Mg5S4Se (R3m); r2SCAN0; computed Eg^dir: 4.859 eV
InGa₅N₆ (P3m1), -1.5% biaxial strain in the (0001) plane; HSE06@PBE; computed Eg^dir: 1.890 eV
MgCuP (Pnma), +5.4% shear strain between [001] and [010]; HSEsol; computed Eg^dir: 1.352 eV
rock-salt NaF (Fm-3m); HSE06@PBE; computed Eg^dir: 8.941 eV; vs expt.: band gap 11.6 eV (NaCl structure)
InB₂N₃ (Cmc2₁), +0.75% biaxial strain in the (100) plane; PBE+D4; computed Eg^dir: 0.724 eV
TiSiO4 (Ima2), at 3 GPa; DFT-r2SCAN; computed Eg^dir: 4.608 eV
TiSiC2 (R3m); GW (G0W0 from PBEsol); computed Eg^dir: 1.951 eV
ordered Hf₀.₅Zr₀.₅O₂ (Pban); HSE06@PBE; computed Eg^dir: 6.318 eV
ordered ZnSe₀.₇₅Te₀.₂₅ (P3m1); DFT-PBEsol; computed Eg^dir: 0.474 eV
B1 AgBr; GFN1-xTB (tight binding); computed Eg^dir: 3.076 eV; vs expt.: AgBr (phase not stated): smallest direct gap 4.44 eV (4.2 K, exciton peak plus binding energy, optical absorption)
alpha-NaH2N (Fddd), +3% uniaxial strain along [001]; HSE06@PBE; computed Eg^dir: 3.314 eV
InAl₂P₂As (P3m1); DFT-HSE06; computed Eg^dir: 2.547 eV
SiCl₃ (C2/m); r2SCAN+rVV10; computed Eg^dir: 5.461 eV
ZnO (P6₃mc); HSE06@PBE; computed Eg^dir: 2.470 eV; vs expt.: ZnO (wurtzite, P63mc): band gap 3.4 eV (300 K)
rutile TiO₂; DFT-r2SCAN; computed Eg^dir: 2.215 eV; vs expt.: smallest direct gap 3.2 eV (rutile)
ordered In₀.₅Al₀.₅N (P3m1), +2% uniaxial strain along [0001], other dimensions held; DFT-PBEsol; computed Eg^dir: 0.675 eV; vs expt.: In0.5Al0.5N (alloy, wurtzite, P63mc): optical gap 2.56 eV (film, sputtered on sapphire, degenerate n-type 10^20-10^21 cm-3, Burstein-Moss shifted)
Mg3CdO4 (Pm-3m); HSEsol; computed Eg^dir: 4.375 eV
quartz-type GaPO₄; AM05; computed Eg^dir: 4.713 eV; vs expt.: band gap 7.1 eV
ordered In₀.₅Al₀.₅Sb (I-42d), +1% biaxial strain in the (001) plane; DFT-PBEsol; computed Eg^dir: 0.415 eV
PdP₂ (C2/c); HSEsol; computed Eg^dir: 1.430 eV
ordered MgSn₀.₅Ge₀.₅O₃ (R3); DFT-PBEsol; computed Eg^dir: 3.037 eV
half-Heusler TiNiSi; DFT-PBEsol; computed Eg^dir: 1.286 eV
MgIn₂HfO₆ (P-3m1), +2.25% uniaxial strain along [11-20], other dimensions held; r2SCAN+D3(BJ)-ATM; computed Eg^dir: 1.875 eV
ordered W₀.₅Mo₀.₅S₂, sheet, +2% uniaxial strain in its plane, at right angles to a shortest lattice vector; GFN1-xTB (tight binding); computed Eg^dir: 1.644 eV
GaAl2Sb3 (P3m1); DFT-PBE; computed Eg^dir: 0.393 eV
MgZn₂O₃ (P-3m1); HSEsol; computed Eg^dir: 3.382 eV; vs expt.: MgZn2O3 (alloy, P63mc): band gap 3.99 eV (film, optical transmission)
LiAgF₄ (P2₁/c); PBE+D3(BJ); computed Eg^dir: 1.639 eV
GaBNP (P3m1), at 10 GPa; GW (G0W0 from PBE); computed Eg^dir: 1.592 eV
P₂Te₂Se, sheet; LDA (VWN); computed Eg^dir: 0.666 eV
hexagonal Ge₂Bi₂Te₅, -1% biaxial strain in the (0001) plane; HSE06@PBE; computed Eg^dir: 1.048 eV
ordered Sn₀.₂₅Si₀.₇₅C (P3m1), -3% biaxial strain in the (0001) plane; GW (G0W0 from PBE); computed Eg^dir: 2.961 eV
ZrSiC₂ (R3m), +1.6% uniaxial strain along [0001], other dimensions held; HSE06@PBE; computed Eg^dir: 1.789 eV